Relaxed structures from a DFT study of Pd on Zr's site in ZrSiO4 (I41/amd)

They can include metastable forms and reference structures, such as a clean host or a free molecule. Learned potentials proposed many of the starting structures, and made any amorphous part.

A periodic cell (O64PdSi16Zr15, charge -2), relaxed in r2SCAN with forces of up to 0.20 eV/Å left:
96
Lattice="6.6226 -6.6226 5.988 6.6226 6.6226 5.988 -6.6226 -6.6226 5.988" pbc="T T T"
O -1.221 -1.67 2.706
O 1.24 -1.669 2.707
Si 0.009 -1.67 3.759
Zr 3.33 1.653 3.758
O 3.381 -2.885 4.191
O 3.383 -0.454 4.191
O 0.009 -2.892 4.824
O 0.009 -0.448 4.823
Zr 0.009 -4.997 5.247
Si 3.396 -1.669 5.282
O -4.516 -4.988 5.669
O -2.084 -4.973 5.68
O 2.102 -4.973 5.679
O 4.535 -4.987 5.668
O 2.101 1.633 5.679
O 4.535 1.65 5.669
O 2.133 -1.67 6.307
O 4.58 -1.67 6.408
Pd 6.631 -1.674 6.618
Si -3.309 -4.978 6.749
Si 3.327 -4.977 6.748
Zr 0.008 -1.665 6.747
Si 3.326 1.639 6.748
Zr 6.633 4.953 6.75
O 0.01 -3.752 7.145
O 6.633 -3.803 7.084
O 6.632 0.463 7.085
O 0.009 -6.184 7.185
O 6.632 -6.223 7.206
O 6.632 2.885 7.208
O -3.308 -6.2 7.821
O 3.325 -6.199 7.82
O -3.313 -3.767 7.826
O 3.33 -3.767 7.826
O 3.332 0.428 7.825
O 3.325 2.862 7.819
Zr -3.289 -8.293 8.241
Zr 3.308 -8.292 8.246
Si 0.009 -4.954 8.241
Si 6.632 -4.95 8.221
Si 6.632 1.611 8.222
Zr 3.378 -1.669 8.265
O -1.219 -8.29 8.594
O 1.237 -8.29 8.593
O -1.208 -1.67 8.654
O 1.226 -1.669 8.654
O 5.287 -1.67 8.929
O 7.976 -1.669 8.93
O 5.415 -4.953 9.314
O 7.849 -4.953 9.316
O -1.228 -4.9 9.282
O 1.246 -4.901 9.282
O 5.413 1.614 9.313
O 7.85 1.614 9.314
Si 0.009 -8.292 9.68
Zr 3.312 -4.97 9.747
Si 0.009 -1.669 9.735
Zr 3.309 1.632 9.743
Zr 9.953 1.632 9.741
Si 6.631 -1.67 9.777
O 3.259 -9.508 10.18
O 3.259 -7.075 10.179
O 3.242 -2.903 10.195
O 10.021 -2.904 10.195
O 3.243 -0.434 10.196
O 10.021 -0.434 10.196
O 0.009 -9.645 10.527
O 0.009 -6.941 10.53
O 0.008 -2.885 10.817
O 0.008 -0.454 10.819
O 6.632 -2.898 10.871
O 6.631 -0.442 10.872
Zr 0.01 -11.571 11.225
Zr 0.009 -5.013 11.226
Zr 6.629 -4.966 11.242
Si 3.293 -1.669 11.241
Si 9.971 -1.669 11.24
Si 3.244 -8.291 11.269
O 2.105 -4.972 11.657
O 4.539 -4.988 11.667
O 4.507 -8.293 12.295
O 2.094 -1.669 12.337
O 4.525 -1.668 12.291
O 8.739 -1.669 12.292
O 11.168 -1.669 12.338
O 2.06 -8.292 12.395
Si 3.314 -4.984 12.736
Zr 6.63 -1.67 12.722
O 6.632 -6.208 13.133
O 6.632 -3.775 13.176
O 3.308 -6.194 13.812
O 3.315 -3.761 13.808
Si 6.632 -5.007 14.229
Zr 3.263 -8.29 14.253
O 5.395 -5.061 15.271
O 7.869 -5.062 15.271

A periodic cell (O64PdSi16Zr15, charge -4), relaxed in r2SCAN with forces of up to 0.27 eV/Å left:
96
Lattice="6.6226 -6.6226 5.988 6.6226 6.6226 5.988 -6.6226 -6.6226 5.988" pbc="T T T"
O -1.228 -1.681 2.692
O 1.234 -1.672 2.685
Si 0.008 -1.665 3.742
Zr 3.329 1.673 3.732
O 3.322 -2.864 4.147
O 3.298 -0.427 4.156
O 0.016 -2.89 4.8
O 0.026 -0.427 4.791
Zr -0.007 -4.966 5.241
Si 3.311 -1.65 5.245
O -4.506 -5.084 5.648
O 4.475 -5.018 5.608
O 2.067 -4.952 5.674
O -2.09 -4.948 5.666
O 2.079 1.663 5.668
O 4.508 1.673 5.659
O 2.025 -1.666 6.244
O 4.45 -1.635 6.349
Si -3.311 -4.967 6.736
Si 3.305 -4.964 6.721
Si 3.304 1.662 6.735
Zr 6.627 4.943 6.708
Zr 0.023 -1.657 6.765
O 6.603 0.517 7.123
O 6.671 -6.303 7.247
O 0.01 -6.169 7.177
O 6.155 -3.956 7.168
O -0.001 -3.751 7.162
O 6.632 2.942 7.228
O -3.331 -6.188 7.807
O 3.319 -6.192 7.775
O -3.194 -3.771 7.824
O 3.294 -3.768 7.811
O 3.292 0.459 7.813
O 3.305 2.886 7.803
Zr -3.314 -8.272 8.224
Zr 3.301 -8.273 8.219
Zr 3.451 -1.654 8.165
Si 6.617 1.656 8.228
Si 6.554 -5.052 8.263
Si 0 -4.956 8.254
O 1.215 -8.285 8.623
O -1.243 -8.186 8.572
O -1.218 -1.662 8.651
O 1.244 -1.658 8.661
O 5.31 -1.667 8.866
O 7.995 -1.457 9.013
O -1.23 -4.949 9.299
O 1.246 -4.933 9.278
O 7.822 -4.921 9.283
O 7.832 1.646 9.323
O 5.392 1.668 9.315
O 5.384 -5.059 9.393
Si -0.041 -8.269 9.7
Zr 3.289 -4.942 9.731
Si 0.007 -1.663 9.728
Zr 3.294 1.638 9.741
Zr 9.944 1.645 9.728
Si 6.611 -1.617 9.76
O 3.404 -7.039 10.065
O 3.267 -9.477 10.176
O 3.276 -2.901 10.18
O 9.964 -2.902 10.188
O 3.29 -0.425 10.16
O 10.037 -0.418 10.191
O -0.214 -9.655 10.44
O 0.012 -6.968 10.595
O 0 -2.899 10.797
O 6.628 -2.871 10.838
O 0.007 -0.44 10.809
O 6.539 -0.413 10.886
Si 3.398 -8.208 11.195
Zr 6.614 -4.955 11.243
Si 3.3 -1.655 11.205
Si 9.944 -1.655 11.215
Zr -0.028 -11.483 11.264
Zr -0.002 -5.106 11.295
O 2.111 -4.949 11.649
O 4.536 -4.979 11.684
O 4.648 -8.326 12.212
O 2.302 -7.806 12.289
O 2.096 -1.655 12.296
O 4.515 -1.662 12.28
O 11.143 -1.677 12.319
O 8.711 -1.637 12.276
Pd 0.931 -9.205 12.718
Si 3.308 -4.96 12.738
Zr 6.606 -1.642 12.722
O 6.648 -6.175 13.127
O 6.6 -3.743 13.175
O 3.299 -3.722 13.785
O 3.359 -6.13 13.851
Zr 3.204 -8.247 14.184
Si 6.622 -4.978 14.233
O 5.385 -5.081 15.257
O 7.868 -4.994 15.261

A periodic cell (O64PdSi16Zr15, charge -2, atomic moments summing to 2 μB), relaxed in r2SCAN with forces of up to 0.15 eV/Å left:
96
Lattice="6.6226 -6.6226 5.988 6.6226 6.6226 5.988 -6.6226 -6.6226 5.988" pbc="T T T"
O -1.218 -1.662 2.679
O 1.238 -1.661 2.688
Si 0.007 -1.664 3.742
Zr 3.327 1.654 3.742
O 3.337 -2.879 4.168
O 3.353 -0.446 4.168
O 0.005 -2.894 4.796
O 0.005 -0.438 4.804
Zr 0.006 -4.98 5.238
Si 3.338 -1.663 5.261
O -4.52 -4.969 5.659
O -2.085 -4.971 5.668
O 2.095 -4.963 5.667
O 4.526 -4.99 5.655
O 2.093 1.642 5.668
O 4.523 1.668 5.654
O 2.061 -1.658 6.27
O 4.482 -1.67 6.389
Si -3.31 -4.969 6.736
Si 3.319 -4.973 6.736
Pd 6.716 -1.76 6.727
Zr 0.017 -1.66 6.739
Si 3.317 1.649 6.735
Zr 6.631 4.948 6.733
O 6.631 -3.856 7.104
O 0.008 -3.752 7.135
O 6.636 0.486 7.082
O 6.626 -6.251 7.19
O 0.004 -6.187 7.187
O 6.624 2.905 7.202
O -3.307 -6.194 7.804
O 3.315 -6.197 7.802
O -3.309 -3.759 7.814
O 3.319 -3.766 7.816
O 3.299 0.444 7.818
O 3.324 2.873 7.803
Zr -3.3 -8.286 8.229
Zr 3.314 -8.284 8.234
Si 6.63 -5.004 8.228
Si 0.005 -4.949 8.236
Zr 3.359 -1.663 8.224
Si 6.63 1.628 8.212
O -1.22 -8.308 8.601
O 1.233 -8.312 8.618
O 1.22 -1.665 8.649
O -1.223 -1.665 8.663
O 7.877 -1.634 8.778
O 5.264 -1.65 8.917
O 5.412 -4.972 9.309
O 7.849 -4.983 9.309
O -1.235 -4.886 9.273
O 1.243 -4.899 9.275
O 5.411 1.613 9.303
O 7.848 1.629 9.303
Si -0.001 -8.264 9.696
Zr 3.308 -4.962 9.732
Si 0.004 -1.66 9.729
Zr 3.312 1.641 9.731
Zr 9.941 1.649 9.728
Si 6.61 -1.655 9.762
O 3.326 -9.505 10.152
O 3.314 -7.066 10.151
O 3.245 -2.897 10.182
O 9.945 -2.885 10.165
O 3.232 -0.421 10.185
O 9.96 -0.432 10.169
O -0.004 -6.916 10.537
O -0.021 -9.528 10.684
O 0.008 -2.875 10.811
O 6.656 -2.889 10.839
O 0.008 -0.433 10.797
O 6.652 -0.436 10.858
Zr 0.004 -11.559 11.232
Si 3.346 -8.286 11.231
Zr 0.007 -5.013 11.234
Zr 6.626 -4.97 11.23
Si 3.294 -1.66 11.224
Si 9.945 -1.66 11.225
O 2.109 -4.973 11.645
O 4.542 -4.971 11.658
O 4.595 -8.282 12.268
O 2.095 -1.663 12.323
O 4.533 -1.658 12.272
O 8.73 -1.66 12.298
O 11.159 -1.664 12.302
O 2.198 -8.289 12.355
Si 3.317 -4.974 12.723
Zr 6.629 -1.664 12.722
O 6.631 -6.192 13.147
O 6.628 -3.762 13.15
O 3.334 -6.182 13.804
O 3.307 -3.751 13.792
Zr 3.278 -8.28 14.213
Si 6.627 -4.977 14.223
O 5.399 -4.991 15.28
O 7.852 -4.977 15.283

A periodic cell (O64PdSi16Zr15, charge -4), relaxed in r2SCAN with forces of up to 0.22 eV/Å left:
96
Lattice="6.6226 -6.6226 5.988 6.6226 6.6226 5.988 -6.6226 -6.6226 5.988" pbc="T T T"
O -1.235 -1.671 2.726
O 1.253 -1.67 2.727
Si 0.008 -1.67 3.762
Zr 3.334 1.666 3.759
O 3.323 -2.896 4.182
O 3.322 -0.443 4.181
O 0.008 -2.9 4.817
O 0.009 -0.44 4.816
Zr 0.009 -4.99 5.278
Si 3.293 -1.669 5.259
O -4.509 -5.009 5.665
O -2.082 -4.968 5.703
O 2.101 -4.969 5.702
O 4.527 -5.009 5.663
O 2.099 1.63 5.702
O 4.527 1.669 5.665
Pd 6.631 -1.668 6.181
O 2.034 -1.67 6.281
O 4.446 -1.667 6.359
Si -3.314 -4.976 6.756
Si 3.333 -4.975 6.755
Zr 0.008 -1.667 6.766
Si 3.332 1.636 6.755
Zr 6.632 4.954 6.766
O 6.634 -3.92 7.11
O 0.01 -3.762 7.137
O 6.633 0.583 7.111
O 0.009 -6.181 7.225
O 6.632 -6.319 7.29
O 6.631 2.98 7.29
O -3.301 -6.195 7.826
O 3.319 -6.194 7.825
O -3.356 -3.761 7.82
O 3.374 -3.762 7.819
O 3.373 0.422 7.819
O 3.319 2.856 7.825
Zr 3.425 -1.67 8.227
Zr -3.268 -8.293 8.262
Zr 3.286 -8.292 8.267
Si 6.632 -5.018 8.258
Si 0.009 -4.943 8.284
Si 6.632 1.68 8.26
O -1.226 -8.292 8.679
O 1.244 -8.291 8.678
O -1.22 -1.67 8.684
O 1.237 -1.67 8.684
O 5.318 -1.669 8.881
O 7.945 -1.669 8.882
O -1.275 -4.741 9.246
O 1.293 -4.741 9.246
O 5.413 -4.977 9.348
O 7.85 -4.978 9.349
O 5.411 1.638 9.348
O 7.851 1.639 9.349
Zr 3.309 -4.957 9.748
Zr 3.305 1.619 9.746
Zr 9.957 1.618 9.744
Si 0.009 -1.669 9.753
Si 6.631 -1.669 9.778
Si 0.009 -8.291 9.873
O 0.01 -9.931 10.169
O 3.318 -9.52 10.17
O 3.32 -7.064 10.17
O 0.009 -6.65 10.166
O 3.304 -2.9 10.21
O 9.959 -2.901 10.21
O 3.305 -0.438 10.21
O 9.959 -0.438 10.21
O 0.008 -2.881 10.846
O 0.008 -0.458 10.846
O 6.631 -2.892 10.886
O 6.632 -0.447 10.887
Si 3.347 -8.292 11.246
Zr 0.01 -11.566 11.267
Zr 0.009 -5.018 11.268
Zr 6.629 -4.972 11.269
Si 3.324 -1.67 11.255
Si 9.94 -1.669 11.254
O 2.113 -4.953 11.652
O 4.541 -4.992 11.691
O 2.195 -8.291 12.346
O 4.606 -8.293 12.269
O 2.114 -1.669 12.337
O 4.544 -1.669 12.327
O 8.72 -1.669 12.328
O 11.148 -1.669 12.338
Si 3.309 -4.986 12.743
Zr 6.631 -1.67 12.821
O 6.632 -6.199 13.124
O 6.633 -3.779 13.214
O 3.267 -6.201 13.806
O 3.32 -3.767 13.814
Zr 3.216 -8.291 14.215
Si 6.632 -5.018 14.27
O 5.349 -5.219 15.235
O 7.915 -5.22 15.234

A periodic cell (O64PdSi16Zr15, charge -2, atomic moments summing to 2 μB), relaxed in r2SCAN with forces of up to 0.18 eV/Å left:
96
Lattice="6.6226 -6.6226 5.988 6.6226 6.6226 5.988 -6.6226 -6.6226 5.988" pbc="T T T"
O -1.228 -1.653 2.677
O 1.228 -1.653 2.678
Si 0 -1.653 3.735
Zr 3.318 1.665 3.736
O 3.329 -2.87 4.161
O 3.329 -0.435 4.161
O 0 -2.881 4.794
O 0 -0.426 4.793
Zr 0 -4.967 5.229
Si 3.312 -1.652 5.25
O 4.52 -4.972 5.649
O -4.519 -4.973 5.65
O -2.088 -4.96 5.662
O 2.089 -4.96 5.662
O 2.088 1.655 5.661
O 4.52 1.667 5.65
O 2.048 -1.653 6.272
O 4.458 -1.653 6.379
Si -3.312 -4.963 6.73
Si 3.313 -4.962 6.73
Zr -0.001 -1.651 6.73
Pd 6.62 -1.653 6.728
Si 3.312 1.657 6.729
Zr 6.624 4.97 6.729
O 6.624 -3.817 7.081
O 0.001 -3.743 7.139
O 6.623 0.513 7.081
O 0.001 -6.174 7.168
O 6.624 -6.226 7.187
O 6.623 2.92 7.188
O -3.315 -6.187 7.798
O 3.314 -6.187 7.797
O -3.302 -3.756 7.81
O 3.303 -3.756 7.81
O 3.303 0.45 7.81
O 3.315 2.881 7.797
Zr -3.309 -8.277 8.225
Zr 3.31 -8.276 8.23
Si 6.623 -4.963 8.21
Si 0 -4.948 8.229
Zr 3.353 -1.653 8.224
Si 6.623 1.657 8.212
O -1.226 -8.275 8.6
O 1.227 -8.274 8.598
O -1.22 -1.653 8.648
O 1.221 -1.653 8.649
O 5.317 -1.652 8.846
O 7.932 -1.652 8.85
O -1.233 -4.917 9.277
O 1.234 -4.916 9.277
O 5.405 -4.947 9.297
O 7.842 -4.947 9.298
O 5.403 1.641 9.297
O 7.842 1.641 9.298
Si 0.001 -8.275 9.686
Zr 3.307 -4.957 9.726
Si 0 -1.653 9.723
Zr 3.304 1.653 9.724
Zr 9.941 1.652 9.722
Si 6.624 -1.653 9.762
O 3.294 -9.494 10.15
O 3.294 -7.056 10.15
O 3.265 -2.885 10.17
O 9.982 -2.885 10.17
O 3.265 -0.42 10.17
O 9.982 -0.419 10.171
O 0.001 -9.583 10.599
O 0.001 -6.967 10.599
O 0 -2.873 10.799
O 6.622 -2.88 10.848
O 0 -0.433 10.799
O 6.623 -0.426 10.849
Zr 0.001 -11.545 11.223
Si 3.31 -8.275 11.237
Zr 0 -5.005 11.222
Zr 6.621 -4.963 11.22
Si 3.296 -1.652 11.219
Si 9.951 -1.652 11.219
O 2.102 -4.955 11.638
O 4.535 -4.968 11.65
O 4.574 -8.276 12.26
O 2.09 -1.652 12.307
O 4.523 -1.652 12.279
O 8.724 -1.652 12.279
O 11.155 -1.653 12.308
O 2.164 -8.275 12.366
Si 3.311 -4.965 12.718
Zr 6.622 -1.654 12.717
O 6.623 -6.185 13.128
O 6.624 -3.753 13.157
O 3.32 -6.172 13.797
O 3.307 -3.741 13.786
Zr 3.27 -8.274 14.211
Si 6.623 -4.98 14.217
O 5.39 -5.011 15.266
O 7.856 -5.012 15.265

A periodic cell (O168PdSi42Zr41, charge -2, atomic moments summing to 2 μB), relaxed in r2SCAN with forces of up to 0.12 eV/Å left:
252
Lattice="-13.2452 0 5.988 -6.6226 -13.2452 0 3.3113 3.3113 14.9701" pbc="T T T"
O -4.458 -8.283 0.363
Si -3.307 -4.965 0.749
O -6.623 -10.447 1.131
O -6.622 -12.863 1.211
O -9.93 -12.817 1.816
O -3.294 -6.169 1.834
O -3.313 -3.739 1.817
Si -6.623 -11.599 2.241
Si -6.624 -4.96 2.239
Zr -3.311 -1.654 2.25
O -1.222 -1.671 2.676
O -5.398 -1.636 2.676
O -7.949 -8.279 2.865
O -5.294 -8.279 2.866
O -12.031 -11.604 3.318
O -7.84 -11.595 3.33
O -7.841 -4.96 3.329
O -5.407 -4.961 3.328
Zr -9.933 -11.578 3.742
Si -6.622 -8.279 3.743
Zr -9.934 -4.979 3.743
Zr -3.315 -4.976 3.739
Si -6.621 -1.649 3.742
O -9.992 -9.518 4.2
O -9.991 -7.039 4.201
O -3.254 -7.037 4.202
O -9.934 -2.877 4.165
O -3.313 -2.876 4.17
O -3.307 -0.435 4.169
O -13.22 -9.501 4.809
O -13.221 -7.053 4.81
O -6.621 -2.869 4.813
O -6.625 -0.434 4.82
O -0.001 -0.441 4.816
O -6.622 -9.498 4.855
O -6.623 -7.059 4.854
Zr -13.243 -11.584 5.238
Zr -6.624 -11.575 5.238
Si -9.952 -8.279 5.242
Zr -13.243 -4.969 5.237
Zr -6.627 -4.981 5.233
Si -9.933 -1.661 5.239
Si -3.31 -1.655 5.238
O -17.76 -11.606 5.653
O -15.329 -11.587 5.667
O -11.159 -11.607 5.671
O -8.715 -11.59 5.67
O -8.717 -4.963 5.67
O -4.532 -4.964 5.668
O -2.084 -4.95 5.672
O -11.159 -4.948 5.673
O -15.284 -8.278 6.266
O -11.158 -8.278 6.336
O -8.728 -8.279 6.314
O -4.519 -8.278 6.316
O -11.151 -1.665 6.313
O -8.714 -1.659 6.311
O -4.529 -1.654 6.312
O -2.091 -1.657 6.313
Si -16.553 -11.591 6.737
Si -9.936 -11.592 6.736
Zr -13.256 -8.278 6.746
Zr -6.627 -8.279 6.725
Si -9.937 -4.963 6.738
Si -3.31 -4.963 6.733
Zr -13.246 -1.659 6.734
Zr -6.624 -1.656 6.729
O -13.239 -10.376 7.162
O -6.624 -10.371 7.175
O -13.24 -6.185 7.163
O -6.631 -6.187 7.168
O -13.248 -3.749 7.161
O -6.63 -3.744 7.158
O -6.625 0.431 7.165
O 0.001 0.434 7.165
O -16.539 -10.388 7.823
O -9.937 -10.375 7.812
O -9.938 -6.182 7.812
O -3.309 -6.185 7.803
O -9.931 -3.746 7.815
O -3.313 -3.743 7.805
O -9.934 0.427 7.803
O -3.31 0.435 7.809
Si -13.246 -11.593 8.234
Zr -16.624 -8.278 8.223
Zr -9.944 -8.279 8.228
Zr -3.313 -8.282 8.231
Si -13.246 -4.966 8.233
Si -6.63 -4.963 8.228
Zr -9.937 -1.653 8.235
Zr -3.311 -1.652 8.236
Si -0.001 1.652 8.237
O -14.47 -8.281 8.649
O -12.027 -8.28 8.676
O -7.851 -8.279 8.657
O -5.404 -8.281 8.658
O -12.021 -1.672 8.665
O -7.843 -1.658 8.654
O -5.405 -1.655 8.655
O -1.217 -1.654 8.655
O -18.65 -11.597 9.317
O -14.46 -11.599 9.31
O -12.024 -11.59 9.306
O -14.459 -4.957 9.31
O -12.025 -4.967 9.305
O -7.846 -4.963 9.306
O -5.405 -4.962 9.289
O -1.221 1.648 9.309
O 1.22 1.654 9.309
Zr -16.559 -11.578 9.73
Si -13.264 -8.281 9.728
Si -6.628 -8.282 9.725
Zr -9.936 -4.965 9.734
Zr -3.307 -4.966 9.712
Si -13.245 -1.658 9.73
Si -6.625 -1.653 9.727
Si 0.003 -1.653 9.728
Zr -3.313 1.655 9.731
O -3.313 -0.432 10.143
O -16.5 -9.518 10.19
O -9.931 -9.5 10.157
O -9.932 -7.058 10.156
O -3.312 -7.068 10.151
O -9.93 -2.875 10.159
O -3.31 -2.864 10.152
O -9.929 -0.436 10.152
O -13.254 -9.499 10.807
O -6.635 -9.504 10.795
O -13.255 -7.061 10.805
O -6.625 -7.06 10.794
O -13.242 -2.876 10.806
O -6.624 -2.874 10.795
O -6.629 -0.433 10.797
O 0.01 -0.431 10.796
Si -16.542 -8.278 11.229
Si -9.933 -8.279 11.226
Si -3.311 -8.29 11.228
Zr -13.247 -4.967 11.223
Zr -6.621 -4.965 11.222
Si -9.929 -1.651 11.227
Si -3.311 -1.644 11.23
Zr -6.627 1.652 11.227
Zr -0.001 1.653 11.232
O -11.156 -4.968 11.646
O -4.532 -4.967 11.591
O -2.084 -4.967 11.59
O -17.776 -11.596 11.658
O -15.332 -11.605 11.66
O -8.72 -4.968 11.653
O -2.095 1.649 11.652
O -4.532 1.651 11.653
O 2.093 1.665 11.653
O -15.331 -8.278 12.32
O -11.155 -8.281 12.295
O -8.713 -8.278 12.298
O -4.545 -8.321 12.277
O -8.711 -1.654 12.301
O -11.151 -1.65 12.296
O -4.545 -1.614 12.278
O -2.076 -1.612 12.277
Zr -13.245 -8.279 12.725
Zr -6.615 -8.276 12.723
Si -9.941 -4.968 12.725
Si -3.307 -4.963 12.664
Zr -13.241 -1.651 12.718
Zr -6.613 -1.657 12.725
Zr -0.008 -1.659 12.725
Si -9.933 1.649 12.725
Si -3.313 1.646 12.729
O -6.632 -10.372 13.146
O -13.235 -6.186 13.144
O -6.622 -6.183 13.132
O -6.619 -3.751 13.134
O -13.232 -3.744 13.145
O -6.629 0.44 13.148
O 0.009 0.44 13.146
O -13.245 -10.37 13.151
O -3.309 -6.272 13.605
O -3.309 -3.659 13.607
O -16.555 -10.376 13.796
O -9.935 -10.367 13.787
O -9.952 -6.193 13.789
O -9.952 -3.743 13.788
O -9.935 0.433 13.802
O -3.312 0.437 13.808
Zr -9.933 -8.277 14.22
Zr -3.31 -8.258 14.249
Si -13.233 -4.965 14.215
Si -6.635 -4.967 14.223
Zr -9.932 -1.66 14.221
Si -6.624 1.655 14.223
Si 0 1.656 14.222
Zr -3.311 -1.682 14.252
O -14.463 -8.28 14.65
O -12.026 -8.28 14.642
O -7.848 -8.275 14.647
O -5.419 -8.294 14.633
O -12.025 -1.651 14.641
O -7.849 -1.658 14.649
O -5.42 -1.637 14.634
O -1.203 -1.637 14.635
O -7.896 -4.965 15.244
O -14.46 -4.965 15.271
O -12.022 -4.967 15.294
O -5.476 -4.973 15.332
O -7.845 1.657 15.294
O -5.406 1.661 15.294
O -1.219 1.662 15.293
O 1.218 1.652 15.293
Pd -3.312 -4.993 15.414
Si -13.242 -8.281 15.719
Si -6.625 -8.279 15.719
Zr -9.922 -4.966 15.731
Si -6.625 -1.653 15.72
Zr -9.933 1.654 15.719
Zr -3.312 1.657 15.716
O -16.556 -9.503 16.13
O -9.938 -9.494 16.139
O -9.941 -7.062 16.142
O -9.941 -2.867 16.14
O -3.312 -2.8 16.099
O -9.938 -0.432 16.145
O -3.312 -0.38 16.183
O -13.236 -9.502 16.787
O -13.241 -7.059 16.785
O -6.641 -7.075 16.804
O -13.243 -2.873 16.783
O -6.639 -2.858 16.804
O -6.623 -0.426 16.785
Si -9.937 -8.279 17.216
Zr -13.235 -4.966 17.21
Zr -6.554 -4.966 17.207
Si -9.937 -1.652 17.217
Zr -6.619 1.655 17.22
O -8.706 -4.965 17.624
O -8.715 1.662 17.641
O -4.533 1.674 17.645
O -11.145 -4.965 17.651
O -15.323 -8.32 18.267
O -11.156 -8.277 18.288
O -11.158 -1.656 18.287
O -8.719 -1.641 18.288
Zr -13.252 -8.277 18.714
Si -9.909 -4.965 18.709
Si -9.933 1.664 18.717
O -13.246 -6.184 19.122
O -13.248 -3.751 19.123
O -6.618 2.871 19.138
O -9.937 0.435 19.779
O -9.933 2.875 19.795
Si -13.231 -4.968 20.212
O -12.018 -1.658 20.637
